First-principles data

compound  symmetry  case  experiment  theory  remark  result
MgNb2C  R3m  -  -  PBEsol  -  electronic DOS in a window of about ±0.2 eV centered on the Fermi energy 0.558 states/eV per atom; mean magnitude of the group velocity on the Fermi surface 2.582 10⁵ m/s; GH 73.32 GPa; VRH Young's modulus 184.9 GPa; single-crystal elastic constant C11 253.3 GPa; single-crystal elastic constant C12 103.5 GPa
ErZr2Ga4  I4/mmm  -  -  r²SCAN  doubtful  electronic DOS in a window of about ±0.2 eV centered on the Fermi energy 0.947 states/eV per atom; degree of spin polarisation around EF -29.27 %
CaPdP  P63/mmc  -  -  vdW-DF-cx  -  electronic DOS in a window of about ±0.2 eV centered on the Fermi energy 0.682 states/eV per atom
η-AuSn4  Ccce  initial space group Aea2  -  PBEsol  -  electronic DOS in a window of about ±0.2 eV centered on the Fermi energy 0.443 states/eV per atom; energy difference ΔE with respect to the Ccce phase 0.000 meV/atom
Ta4IrCu3  Pmmm  uniaxial [010] strain of +2.25%, laterally clamped  -  HSE06  -  electronic DOS in a window of about ±0.2 eV centered on the Fermi energy 0.637 states/eV per atom; total energy per atom referenced to zero strain 5.785 meV/atom; uniaxial stress σ (positive in tension) 5.401 GPa
CdAsP  C2  under 1.5 GPa  -  LDA  -  electronic DOS in a window of about ±0.2 eV centered on the Fermi energy 0.308 states/eV per atom
Hf2Ti2NbN5  R-3m  ε_biax = +2.4% in the (0001) plane  -  r²SCAN+SOC  -  electronic DOS in a window of about ±0.2 eV centered on the Fermi energy 0.366 states/eV per atom
MgTiAg4  Cmmm  +1.5% strain applied along the [100] axis  -  vdW-DF-cx  -  electronic DOS in a window of about ±0.2 eV centered on the Fermi energy 0.501 states/eV per atom
Ti5Pd  P4/mmm  +1.6% strain applied along the [001] axis  -  WC  -  electronic DOS in a window of about ±0.2 eV centered on the Fermi energy 1.284 states/eV per atom
MoCoGaC  P-3m1  -  -  vdW-DF3-opt1  -  electronic DOS in a window of about ±0.2 eV centered on the Fermi energy 0.429 states/eV per atom
double perovskite Ba2FeMoO6  -  -  ordered moment = 4.1 μB (for Fe, 10 K, neutron powder diffraction)  PBEsol  -  electronic DOS in a window of about ±0.2 eV centered on the Fermi energy 0.187 states/eV per atom; degree of spin polarisation around EF -100 %; max. atomic spin moment ms 3.659 Bohr magnetons
Ta2Nb2SiC2  R3m  ε_biax = +2.4% in the (0001) plane  -  vdW-DF2  -  electronic DOS in a window of about ±0.2 eV centered on the Fermi energy 0.526 states/eV per atom
ordered Ti0.5Hf0.5N  R-3m  -  -  HSE06  -  electronic DOS in a window of about ±0.2 eV centered on the Fermi energy 0.308 states/eV per atom; mean magnitude of the group velocity on the Fermi surface 7.926 10⁵ m/s
Ni2Ag3  Immm  on the lattice of Ni2Cu3  -  AM05+SOC  -  electronic DOS in a window of about ±0.2 eV centered on the Fermi energy 0.784 states/eV per atom
ordered Ti0.25Zr0.75Pt  Pmmm  -  -  r²SCAN  -  electronic DOS in a window of about ±0.2 eV centered on the Fermi energy 0.915 states/eV per atom
Ba2PbAl  R3m  -  -  r²SCAN  -  electronic DOS in a window of about ±0.2 eV centered on the Fermi energy 0.692 states/eV per atom; mean magnitude of the group velocity on the Fermi surface 3.601 10⁵ m/s
Mo2TiSi2C5  P3m1  -  -  rSCAN  -  electronic DOS in a window of about ±0.2 eV centered on the Fermi energy 0.524 states/eV per atom
Y2PdAg  Fm-3m  at the lattice parameters of Sc2PdAg  -  PBEsol  -  electronic DOS in a window of about ±0.2 eV centered on the Fermi energy 0.745 states/eV per atom; mean magnitude of the group velocity on the Fermi surface 4.826 10⁵ m/s; GH 38.31 GPa; VRH Young's modulus 106.9 GPa; single-crystal elastic constant C11 195.2 GPa; single-crystal elastic constant C12 156.8 GPa
Zn2SnTe3  P-3m1  -  -  SCAN  -  electronic DOS in a window of about ±0.2 eV centered on the Fermi energy 0.163 states/eV per atom
BaZnSb2  I4/mmm  at the lattice parameters of BaZnBi2  -  LDA  -  electronic DOS in a window of about ±0.2 eV centered on the Fermi energy 0.169 states/eV per atom
Zr4BN3  Pm-3m  at 8 GPa  -  OFR2  -  electronic DOS in a window of about ±0.2 eV centered on the Fermi energy 0.307 states/eV per atom
Ca3IrO6  Fm-3m  -  -  r²SCAN-L  doubtful: the run may have ended in a false, metastable or unconverged electronic or spin state  electronic DOS in a window of about ±0.2 eV centered on the Fermi energy 0.710 states/eV per atom; max. atomic spin moment ms 0.000 Bohr magnetons
NiAs-type PtSn  P63/mmc  -  -  MS-PBEl  -  electronic DOS in a window of about ±0.2 eV centered on the Fermi energy 0.349 states/eV per atom; mean magnitude of the group velocity on the Fermi surface 10.11 10⁵ m/s
Ni4In3Sn2Sb  P3m1  -  -  WC  -  electronic DOS in a window of about ±0.2 eV centered on the Fermi energy 0.396 states/eV per atom